Calculated properties

TaSiC2 (#31) / SG4 / atomic volume: 12.0 A^3/atom
Ni2AuGa (P4/mmm) / HSE06 hybrid DFT / atomic volume: 13.0 A^3/atom
CsKLi4AsP (#25) / PBEsol+D3(BJ) / atomic volume: 22.3 A^3/atom
YRu2Ge2 (I4/mmm) / DFT (PBEsol) / atomic volume: 17.3 A^3/atom; vs experimental value: volume = 17.56 Å³/atom (diffraction)
CdS (P63mc) / MACE-MPA-0 (machine-learned potential) / atomic volume: 26.3 A^3/atom; vs experimental value: CdS (F-43m): volume = 24.81 Å³/atom (diffraction)
V2Mo3 (#166) / GAM / atomic volume: 14.8 A^3/atom
RuPb2 (I4/mcm) / HSE06 hybrid DFT / atomic volume: 21.4 A^3/atom
YCd2PO6 (#148) / r2SCAN meta-GGA / atomic volume: 11.2 A^3/atom